Formula; Space group; Case; Functional; Remark; Result; experimental value
BaW2Se6; C2/m; -; HSE06; -; mean distance from the Se site to its 2 nearest neighbours 2.521 Å; -
Sc3In2N5; I4/mmm; -; HSE06; -; computed smallest direct gap 1.658 eV; -
Pt4Zn6LiAu; I4/mmm; -; PBEsol; -; bulk modulus 152 GPa; -
Ga4AsSb3; R3m; -; r2SCAN; -; density of states within about 0.2 eV of the Fermi level 0.026 states/eV per atom; -
Li2TiF6; P-31m; -; QSGW; -; computed smallest direct gap 10.68 eV; -
KTlInNbTe4; I222; -; r2SCAN; -; mean electron mass 0.88 electron masses; -
Tl2Ga2Se3Te; R3m; +2.4% biaxial strain in the (0001) plane, other dimensions held; PET-OMat-S+D3(BJ) (machine-learned potential); -; "energy relative to the unstrained cell 8.077 meV/atom; mean in-plane stress, positive in tension 1.763 GPa"; -
Sc2TiSiC; P4/mmm; -; HSE06; -; computed band gap 0.0 eV; -
AgZnVS3O; P1; -; BLYP; doubtful: it includes the strain energy of another functional's geometry; energy of mixing from AgZnVO4 and AgZnVS4 in the I-4 structure -9.121 meV/atom; -
GeO2; I-4m2; -; PET-OMAD-S (machine-learned potential); -; volume 17 Å³ per atom; GeO2 (P42/mnm): volume 9.22 Å³/atom (diffraction)
half-Heusler ZrCoAs; -; biaxial ε_∥ = -2.4%, (001) plane; r2SCAN; -; volume 16 Å³ per atom; -
B4AsP3; P-43m; -; PBEsol; -; energy of formation -0.3 eV per atom; -
AgCuIn2Se3S; P1; -; PBEsol; -; energy of formation -0.4 eV per atom; -
CaPb4Se2S3; C2/m; -; PET-OMat-S (machine-learned potential); -; bulk modulus 49 GPa; -
ZrTaAlC; P-3m1; -; SCAN+rVV10; -; "density of states within about 0.2 eV of the Fermi level 0.316 states/eV per atom; energy relative to the P63mc structure 44.42 meV/atom"; -
Be4IrIn; F-43m; keeping the Be4IrAl lattice; LDA (VWN); -; computed band gap 0.2 eV; -